Computed values

Formula & Symmetry & System & observed & Theory & Remark & B_0 [GPa] \\
\hline
rock salt BaO & Fm-3m & - & bulk modulus 66.2 GPa (halite, 298 K, isothermal, K' fixed at 5.7) & DFT-r2SCAN & - & 76 \\
CoRh6Au & P4/mmm & - & - & DFT-PBEsol & not the ground state & 261 \\
Ni2AgCu2In & P3m1 & - & - & SevenNet-0 (machine-learned potential) & - & 129 \\
Ir4CuNi3 & P-1 & - & - & MACE-MPA-0 (machine-learned potential) & - & 270 \\
PdAuSn6 & R-3 & - & - & DFT-PBEsol & - & 69 \\
LiPd2 & Fd-3m & - & - & DFT-PBEsol & - & 108 \\
CuPtCo2O4 & P2/m & - & - & SevenNet-l3i5 (machine-learned potential) & - & 94 \\
B2 RhGa & - & - & - & optB88-vdW & - & 163 \\
Fe4MnPdPt4Ni2 & P4mm & - & - & PET-OMat-S (machine-learned potential) & - & 176 \\
SrPbF6 & R-3 & - & - & SevenNet-0 (machine-learned potential) & - & 25 \\
Hf8NiAu3 & P4/mmm & - & - & PET-OMat-S (machine-learned potential) & - & 128 \\
CaAgAs & P-62m & - & - & SevenNet-l3i5 (machine-learned potential) & - & 61 \\
B1 CsH & - & - & bulk modulus 8 GPa (powder, high-pressure X-ray diffraction) & PBEsol+D3(BJ) & - & 12 \\
K2CdSnI6 & R3 & - & - & DFT-r2SCAN & - & 19 \\
ordered SnNBr0.5I0.5 & Pmm2 & - & - & PET-OMAD-S+D3(BJ) (machine-learned potential) & - & 48 \\
In6AlAs6Bi & R3m & - & - & SevenNet-l3i5 (machine-learned potential) & - & 47 \\
In2BiAs & P-4m2 & on the lattice of In2BiSb & - & SevenNet-0+D3(BJ) (machine-learned potential) & - & 24 \\
Na2CdSnCl6 & R3 & - & - & PET-OMat-S (machine-learned potential) & - & 26 \\
AlY & Pm-3m & - & - & optB88-vdW & - & 64 \\
Zr4Ni5Ag3Sn4 & P-43m & - & - & PET-OMat-S (machine-learned potential) & - & 126 \\
B2 PdAl & Pm-3m & - & - & PET-OMAD-S (machine-learned potential) & - & 154 \\
ordered InP0.5As0.5 & P4/mmm & - & - & DFT-PBEsol & - & 78 \\
K2HgSnSe4 & I-42m & - & - & SevenNet-l3i5 (machine-learned potential) & - & 17 \\
YZn2SbO6 & R3 & - & - & DFT-PBEsol & - & 152 \\
LaOs2Ge2 & I4/mmm & - & - & DFT-PBEsol & - & 146 \\
CaYLi2Sn2 & P-3m1 & - & - & PET-MAD-S 1.6 (machine-learned potential) & - & 41 \\
benitoite-type BaSi4O9 & - & - & - & SevenNet-l3i5 (machine-learned potential) & - & 137 \\
PdCu2Ag & P4/mmm & - & - & EAM (force field) & - & 133 \\
Y3NbO7 & Pnma & - & - & DFT-r2SCAN & - & 139 \\
Hf3MoC3N & Amm2 & - & - & PET-MAD-S 1.6 (machine-learned potential) & - & 237 \\
NaIrS2 & P-3m1 & - & - & DFT-r2SCAN & - & 81 \\
CaSc2TiP4 & P2/m & - & - & MACE-MPA-0 (machine-learned potential) & - & 86 \\